Experiment gives ScNbO4 (P2/c) a band gap of 4.8 eV (monoclinic wolframite-type, powder, UV-vis diffuse reflectance). Within HSE06, monoclinic scandium niobate [P2/c, no. 13] is found to have a calculated least direct gap of 4.90 eV.